DFT results

As measured, Sr(NO3)2 (Pa-3) has a bulk modulus of 33.7 GPa (at 293 K). According to r²SCAN+D4, Sr(NO3)2 (space group Pa-3) has a bulk modulus B0 of 39 GPa. In the lab, MgAg (Pm-3m) shows a bulk modulus of 66 GPa. According to rev-vdW-DF2, B2 MgAg (space group Pm-3m) has a bulk modulus B0 of 68 GPa. In experiments on GdFeO3 (Pnma), the bulk modulus is 182 GPa (GdFeO3-type perovskite, isothermal, from high-pressure compression). According to PET-OMat, Reuss's bound at 300 K, on a structure that the potential relaxed and DFT didn't, gadolinium orthoferrite (GdFeO3) has a bulk modulus B0 of 165 GPa. At the r²SCANh, Reuss's bound, as under hydrostatic pressure level, PbFeO(BO3) (space group Pnma) shows a bulk modulus B0 of 62 GPa.